[rev-vdW-DF2] ZrHf₂Se₆ (P-31m, trigonal): compression modulus = 34 GPa
[r²SCAN] FeTi2O5 (P-1), N substituting for O (next to 2 Fe and 2 Ti), 1 in 20: a = 5.090 Å, b-axis lattice constant = 5.646 Å, c-axis length = 7.053 Å, avg. dopant–NN distance (4 neighbors) = 1.962 Å, ΔV/V (per-atom volumes) = -0.351 %
[GGA-PBEsol] SrPt2As2 (P21/c), (010) surface, 4.5 Å film: theoretical band gap = 0.00 eV; vs experiment: bulk SrPt2As2 (incommensurate orthorhombic variant of CaBe2Ge2 type): band gap 0 eV (a metal, no gap)
[rVV10] W₂S₃Te (P2/m, monoclinic): volume = 20.5 Å3/atom
[HSE] Na2TiF6 (P-31m), neutral F vacancy, 27-atom cell: theoretical largest energy gap near the Fermi level = 5.368 eV, theoretical ε(lowest unoccupied) − ε(highest occupied) = 0.748 eV, total spin magnetic moment of the cell = 1 μ_B, largest single-site spin moment (m_max) = 0.727 μ_B
[r2SCAN+rVV10] Ge₂Sb₄Se₃Te₅ (Cm, monoclinic), P_Se (next to 3 Sb), on 1 of 9 sublattice sites: a = 7.143 Å, b-axis lattice constant = 4.143 Å, c-axis length = 27.23 Å, avg. dopant–NN distance (3 neighbors) = 2.646 Å, ΔV/V (per-atom volumes) = -1.561 %
[r²SCAN] CaZn11 (I41/amd), Cd substituting for Zn (site 1 of 3), 1 in 22: a = 10.58 Å, c-axis length = 6.764 Å, avg. dopant–NN distance (12 neighbors) = 2.870 Å, ΔV/V (per-atom volumes) = 1.829 %
[r2SCAN+SOC] La2Sb (Pnma) (remark: doubtful: it includes the strain energy of another functional's geometry): formation energy = -0.99 eV/atom; vs experiment: La2Sb (I4/mmm): formation enthalpy -293.8 kJ/mol (300 K, direct-reaction isoperibol calorimetry)
[PET-MAD-S 1.6 (machine-learned potential)] MgRh3In2 (P4/mmm), (110) surface, 4.5 Å film: surface energy = 1.48 J m⁻²
[HSE] K4Li3AgTi2S8 (P1): median energy of optical transitions = 6.464 eV
[HSE] LiCoC₄O₄ (P-43m, cubic), Rh_Co, on 1 of 4 sublattice sites: a = 5.622 Å, avg. dopant–NN distance (4 neighbors) = 1.889 Å, ΔV/V (per-atom volumes) = 2.484 %
[r²SCAN] Heusler Ni2MnSn (Fm-3m), (110) surface, 4.2 Å film: net magnetization = 1.29 μ_B/atom
[AM05] MgCu2TiS4 (I-4) (remark: doubtful): hole conductivity effective mass (directional harmonic mean) = 1.174 mₑ
[GGA-PBEsol] RhAl₃ (P4₂/mnm, tetragonal), Rh_Al× (8-fold site), supercell size: 32 atoms, chemical potential limit: Rh-rich: E_form = -0.99 eV
[GGA-PBEsol] HfFeRhAl, (110)-oriented film, about 9 Å thick, with thallium in place of the outermost aluminum: mean nearest-neighbour distance = 2.585 Å, distance between the outermost atomic planes = 7.637 Å, nearest-neighbour separation between a substitutional atom and the host film = 2.680 Å
[DD-PBE0] CsRbPdH₄ (P-4n2, tetragonal): theoretical band gap = 5.74 eV
[GGA-PBEsol] CuGaBr₄ (I-4, tetragonal), V_Ga×, 30-atom supercell, elemental reference states: E_form = 4.27 eV
[GGA-PBEsol] Ru4RhPt3 (P4mm), (110) surface, 9.5 Å film: work function φ = 5.28 eV
[r²SCAN] Rh₄CuZn₃ (I4/mmm, tetragonal), V_Cu×, 32-atom supercell, elemental reference states: E_form = 1.67 eV
[SevenNet-0 (machine-learned potential)] Hf₃Co₂Ga₄ (P3, trigonal), V_Ga× (9-fold site), 27-atom supercell, elemental reference states (remark: doubtful: it relaxed to a cell whose proportions differ from the given one's by over 8%): E_form = 0.98 eV
[r2SCAN+SOC] AgSbS₂(100) slab (Pnma, orthorhombic), d_slab = 9.3 Å (remark: doubtful: it includes the strain energy of another functional's geometry): surface energy = 0.37 J m⁻²
[HSE] LaY₂InO (P4/mmm, tetragonal), La_In×, 30-atom supercell, elemental reference states (remark: doubtful: it includes the strain energy of another functional's geometry): E_form = 2.60 eV
[optB88-vdW] Nb₂VC₂, (001)-oriented film, film thickness ~11 Å, plane indexed on the ordered lattice, W replacing the outermost V atoms: work function φ = 3.82 eV
[HSE] Si₂C (Cm, monoclinic), N_C (site 3 of 4), 12.5% N-doped: average DOS within approximately ±0.4 eV of the Fermi level = 0.077 states/eV per atom
[PBEsol+DMFT] Cr₃Mn₄ (I4/mmm, tetragonal): largest long-lived d-shell local moment in the paramagnetic state = 0.730 μ_B, largest unscreened (instantaneous) d-shell local moment = 2.111 μ_B, mass enhancement m*/m = 1.612
[DFT-LDA] Mo5CuAl2 (P-4m2): average DOS within approximately ±0.4 eV of the Fermi level = 0.623 states/eV per atom
[GGA-PBEsol] Cd2Zn3S3Se2 (R3m), (11-20) surface, 6.0 Å film: surface energy = 0.41 J m⁻²
[r²SCAN] MgPd₃O₆ (Cmmm, orthorhombic), Li_Mg, on 1 of 4 sublattice sites: substitution energy = 3.12 eV
[optB86b-vdW] CaSc₂SiN₄ (Cmcm, orthorhombic), V_Ca×, 48-atom supercell, elemental reference states (remark: doubtful: it includes the strain energy of another functional's geometry): E_form = 5.93 eV
[r2SCAN+rVV10] TaNbW2Se8 (P3m1): average DOS within approximately ±0.4 eV of the Fermi level = 0.360 states/eV per atom
[HISS+SOC] V₃Ir(110) slab (Fm-3m, cubic), d_slab = 8.4 Å: average DOS within approximately ±0.2 eV of the Fermi level = 0.487 states/eV per atom
[PET-OMat-S (machine-learned potential)] Ta₂WMn(110) slab (Fm-3m, cubic), d_slab = 4.4 Å: surface energy = 2.61 J m⁻²